Computed values

OFR2 predicts that Ga2Zn2MgBa (P-3m1, trigonal) has a theoretical electronic band gap of 0.00 eV.

DFT-r2SCAN predicts that CaMg3Bi2N6 (P1) has a theoretical electronic band gap of 0.91 eV.

DFT (LDA) gives Sc2InAlN4 (P3m1) (on the lattice of Sc2GaAlN4) a theoretical electronic band gap of 2.10 eV.

DFT-HSE06 gives Fe4V3NbSb4 (P-43m, cubic) a theoretical electronic band gap of 1.30 eV.

DFT-HSE06 gives Ga4Al3P3Sb4 (R3m) a theoretical electronic band gap of 0.19 eV.

HSEsol+SOC gives GaTi4Si (I422, tetragonal) a theoretical electronic band gap of 0.00 eV.

rVV10 predicts that In3Ga2Al2P7 (R3m) has a theoretical electronic band gap of 0.80 eV.

DFT-HSE06 gives Fr2AgBiCl6 (Fm-3m) a theoretical electronic band gap of 2.88 eV.

r²SCAN+SOC gives alpha-oxygen (C2/m, monoclinic) a theoretical electronic band gap of 2.68 eV.

DFT-r2SCAN predicts that Al3Ga2InAs6 (Pmm2, orthorhombic) has a theoretical electronic band gap of 1.23 eV.

DFT-r2SCAN predicts that Si2S3O (C2) (+3% biaxial strain in the (010) plane) has a theoretical electronic band gap of 3.73 eV.

MN15 predicts that Cd3BeMg2Te6 (P3m1, trigonal) has a theoretical electronic band gap of 2.89 eV.

GW (G0W0 from PBEsol) gives ordered Al0.25In0.75O (Amm2, orthorhombic) a theoretical electronic band gap of 2.36 eV.

DFT-PBEsol predicts that SrMgF2 (R-3m, rhombohedral) has a theoretical electronic band gap of 0.00 eV.

DFT-HSE06 gives AlBNAs (R3m, rhombohedral) (under biaxial strain of -1% in the (11-20) plane) a theoretical electronic band gap of 0.95 eV.

DFT-HSE06 gives ScInTe (P4/nmm, tetragonal) a theoretical electronic band gap of 0.00 eV.

DFT-HSE06 predicts that CuAu-ordered Al0.5Ga0.5N (P-4m2, tetragonal) has a theoretical electronic band gap of 4.18 eV.

DFT-r2SCAN predicts that Mo2VNb (F-43m, cubic) has a theoretical electronic band gap of 0.00 eV.

HLE17 predicts that HfSnO4 (Cmmm) has a theoretical electronic band gap of 2.79 eV.

HISS+SOC predicts that SnPb3S2Se2 (Cmmm, orthorhombic) (remark: doubtful: the gap is so narrow that the bands may be crossed or inverted) has a theoretical electronic band gap of 0.14 eV.

DFT (LDA) predicts that Bi4Zr4Ag3Zn (I4mm, tetragonal) (constrained to the Mg3ZnZr4Bi4 lattice) has a theoretical electronic band gap of 0.00 eV.

HSE06+D3 gives ZrS2 (zirconium disulphide) (P63mc, hexagonal) (uniaxial strain ε = +2.4% along [0001]) a theoretical electronic band gap of 1.96 eV. Measurements on unstrained ZrS2 (1T, P-3m1) find a band gap of 1.7 eV.

PBE0 gives Cs3KAu2P2 (Pm) a theoretical electronic band gap of 2.04 eV.

DFT (LDA) gives ZnPbBe2Te4 (P3m1, trigonal) (constrained to the Be2HgZnTe4 lattice) a theoretical electronic band gap of 0.55 eV.

r²SCAN+D3(BJ)-ATM gives Zn3Hg2S3Te2 (R3m, rhombohedral) a theoretical electronic band gap of 0.00 eV.

DFT-HSE06 gives Ti3InGa2 (P4/mmm) a theoretical electronic band gap of 0.00 eV.

TPSS gives B1 indium(II) selenide (under biaxial strain of +2.25% in the (001) plane) a theoretical electronic band gap of 0.00 eV. In the lab, unstrained InSe (phase not stated) shows a band gap of 1.2 eV (direct, bulk).

DFT-HSE06 gives RbAgSe (P63/mmc) a theoretical electronic band gap of 1.04 eV.

DFT-HSE06 gives NaRb2P (P63/mmc, hexagonal) (under biaxial strain of +0.75% in the (0001) plane) a theoretical electronic band gap of 0.82 eV.

AM05 predicts that LuYCsF7 (Amm2, orthorhombic) has a theoretical electronic band gap of 6.54 eV.

BEEF-vdW gives ZrVMo (Imma) a theoretical electronic band gap of 0.00 eV.

DFT-HSE06 gives NaLiTiF6 (P312) a theoretical electronic band gap of 7.13 eV.